Computed values

| compound | symmetry | case | theory | result | experiment |
|---|---|---|---|---|---|
| VSiCSn | P3m1 | - | rev-vdW-DF2 | net moment 0.35 μB/atom | - |
| BaCdTe2 | R-3m | at 6 GPa | PBE0@PBE | calculated band gap 2.57 eV | - |
| CdSn5O6 | Cm | - | HSE06@PBE | calculated smallest direct gap 1.881 eV | - |
| ordered Ge0.9Si0.1 | I-4m2 | - | DFT (LDA) | volume 21.9 Å³/atom | - |
| C14 ZrAl2 | P63/mmc | at 4.5 GPa | DFT-r2SCAN | density of states within about 0.4 eV of the Fermi level 0.326 states/eV per atom | - |
| La2LuAlO6 | C2/m | -2.4% uniaxial strain along [010] | PBE0@PBE | calculated band gap 6.71 eV | - |
| HfSn3S2Se6 | P3m1 | - | PBE+D3(BJ) | energy of formation -0.66 eV/atom | - |
| FeCoNi2 | F-43m | - | revPBE | net moment 1.41 μB/atom | - |
| LiAgCl2 | R-3m | +1.6% uniaxial strain along [1-100] | DFT-PBEsol | energy relative to the unstrained cell 0.377 meV/atom; uniaxial stress, positive in tension 0.455 GPa | - |
| PdPtGeSi | Pm | -3.6% uniaxial strain along [001] | DFT-PBE | density of states within about 0.4 eV of the Fermi level 0.284 states/eV per atom; energy relative to the unstrained cell 10.50 meV/atom; uniaxial stress, positive in tension -5.907 GPa | - |
| GeIn2Te4 | - | sheet, -0.75% biaxial strain in its plane | DFT-r2SCAN | mean distance to the nearest neighbour 2.904 Å; height between the outermost atoms 10.44 Å; shortest distance from In to its first shell of neighbours 2.859 Å; longest distance from In to its first shell of neighbours 3.177 Å | - |
| InGaPSb | P3m1 | +1.2% biaxial strain in the (0001) plane | MACE-MPA-0+D3(BJ) (machine-learned potential) | volume 27.7 Å³/atom | - |
| chalcopyrite ZnSiAs2 | I-42d | on the lattice of ZnGeAs2 | DFT-PBEsol | elastic Debye temperature 357.9 K | unstrained ZnSiAs2 (chalcopyrite, I-42d): Debye temperature = 347 K (calorimetric, 0 K value, low-temperature specific heat) |
| MgMn4S6 | R-3 | - | DFT-PBE | density of states within about 0.4 eV of the Fermi level 0.548 states/eV per atom; spin polarisation near the Fermi level -3.06 %; largest spin moment on one atom 3.282 μB | - |
| Eu2HfTiO6 | Fm-3m | - | PBE+U | calculated gap between filled and empty bands at the mesh's k-points, which can be wider than the band gap (0 if under 0.1 eV) 0.93 eV | - |
| In | I4/mmm | - | PBE+D3(BJ) | volume 26.6 Å³/atom | volume = 25.49 Å³/atom (diffraction) |